Benchmark for alpha-ZnC2O4·2H2O

Volume: calculated: r²SCAN 9.45 Å³/atom; r2SCAN+rVV10 8.91 Å³/atom | measured: 9.58 Å³/atom (293 K, diffraction)